compound  space group  case  functional  result
rhombohedral CaCN<sub>2</sub>  R-3m  -  a hybrid's calculation of manganese's light (HSE06 ΔSCF on r2SCAN+U's structure, scaled to measurement)  emission energy E<sub>em</sub> of Mn²⁺ 1.91 eV
trigonal YPt<sub>2</sub>Sn<sub>2</sub>  P-3m1  (0001) surface  RPBE  C adsorption energy (RPBE) 3.45 eV; E<sub>ads</sub> of CH<sub>3</sub> (RPBE) 0.57 eV; DFT-RPBE adsorption energy of atomic carbon minus that of CH<sub>3</sub> 2.88 eV